DFT results

pyrite-type CdS2 (Pa-3) by r2SCAN => crystallographic density D_x 4.59 g/cc, formation energy ΔE_cp relative to the most competing phases 51 meV per atom, atomization energy per atom 2.82 eV per atom
DySCl (P2_1/c) by r²SCAN+rVV10 => rigidity modulus 27 GPa, tensile modulus 71 GPa
niobium vanadium boride Nb2VB6 (P6/mmm), (11-26) surface plane by r2SCAN => surface energy 2.18 J m⁻²
Ba-Ag-Zn compound Ba6Ag2Zn (Fmmm), (001) surface plane by r2SCAN => work function 2.37 eV
Mg4Te3Se (P-4m2) by r2SCAN => a-axis lattice thermal conductivity at 300 K (r2SCAN, phonon BTE) 12.47 W m-1 K-1, κ_lat,b (300 K, BTE, r2SCAN) 12.47 W m-1 K-1, c-axis lattice thermal conductivity at 300 K from the Boltzmann transport equation with r2SCAN 10.08 W m-1 K-1, mean free path above which phonons carry half of the heat at 300 K (Boltzmann transport, r²SCAN) 101.7 nm, average lattice thermal conductivity κ_L at 300 K without isotope scattering (Boltzmann transport equation, r2SCAN) 12.33 W m-1 K-1, four-phonon scattering fraction for heat-carrying modes at 300 K from the Boltzmann transport equation with r2SCAN 16.1 %
SbSeI (Pnma) by rev-vdW-DF2 => formation energy from the elements -0.32 eV per atom [measured: formation enthalpy -77.31 kJ/mol (powder, 298 K, electromotive force)]
Rb2HfS4 (Pbca) by r²SCAN+rVV10 => rigidity modulus 14 GPa, tensile modulus 35 GPa
Th-Tl compound Th2Tl3 (P4/m) by r²SCAN, with independent particles => extinction coefficient κ of the film at a wavelength of 365 nm 2.53, optical constant n of the film at a wavelength of 365 nm 1.99
Hf2Co (Fd-3m) by r2SCAN => bulk modulus B 142 GPa
Sc4SiN3 (P6_3/mmc) by r2SCAN => theoretical band gap 0.00 eV
Li2B2S5 (Cmcm) by r²SCAN+rVV10 => crystallographic density D_x 1.88 g/cc, formation energy ΔE_cp relative to the most competing phases 30 meV per atom, atomization energy per atom 4.29 eV per atom
kotulskite (PdTe) (P63/mmc), (21-30) surface by PBEsol => work function 4.79 eV
magnesium niobium bromide MgNbBr6 (P-31c) by HSE06 => theoretical lowest direct bandgap 1.42 eV
MgAl2GeN4 (I-42m), temperature: 300, mass of: Mg, mass: 65.4 by Boltzmann equation in the hybrid HSE06, with Mg's mass set to 65.4 => proportion of lattice thermal conductivity due to interband phonon tunnelling at 300 K (Boltzmann transport, HSE06, modified mass for one element) 0.16 %, 4ph share of the total scattering rate of heat-carrying phonons at 300 K (HSE06 phonon BTE, mass substitution on one element) 1.7 %, phonon mean free path at 50% cumulative lattice thermal conductivity at 300 K (BTE, HSE06, one element's mass changed) 269.6 nm, lattice thermal conductivity along the a axis at 300 K from the Boltzmann transport equation using HSE06, with the mass of one element altered 84.14 W m-1 K-1, lattice thermal conductivity along the b axis at 300 K from the Boltzmann transport equation in HSE06 with the atomic mass of one element changed 84.14 W m-1 K-1, HSE06 phonon thermal conductivity in the c direction at 300 K from the Boltzmann transport equation with the mass of one atomic species changed 73.21 W m-1 K-1
yttrium germanide Y5Ge3 (P6_3/mcm) by r2SCAN => formation energy from the elements -0.93 eV per atom [measured: formation enthalpy -719 kJ/mol (give or take 0.052, at 298 K)]
palladium cadmium phosphide Pd5CdP (P4/mmm) by r2SCAN => formation energy from the elements -0.49 eV per atom